{"formula": "MgO", "sg": "Fm-3m", "case": "-2.4% uniaxial strain along [111]", "xc": "DFT (LDA)", "remark": "without LO-TO splitting", "maximum zone-center phonon frequency (no LO-TO splitting) [1/cm]": 432, "measured": "unstrained MgO (rocksalt, Fm-3m): highest zone-centre phonon = 396.5 cm⁻¹ (single crystal, 295 K, infrared reflectance)"}
{"formula": "Mg2TiSiO6", "sg": "#146", "case": "at 6 GPa", "xc": "DFT-PBE", "remark": "without LO-TO splitting", "maximum zone-center phonon frequency (no LO-TO splitting) [1/cm]": 730}
{"formula": "tiemannite (mercury selenide)", "case": "at 0.5 GPa", "xc": "DFT-r2SCAN", "remark": "without LO-TO splitting", "maximum zone-center phonon frequency (no LO-TO splitting) [1/cm]": 119, "measured": "HgSe (F-43m) at ambient pressure: highest zone-centre phonon = 133 cm⁻¹ (90 K, Raman scattering)"}
{"formula": "B2 nickel monoaluminide", "case": "lattice fixed to that of NiMn", "xc": "SevenNet-0 (machine-learned potential)", "remark": "without LO-TO splitting", "maximum zone-center phonon frequency (no LO-TO splitting) [1/cm]": 199}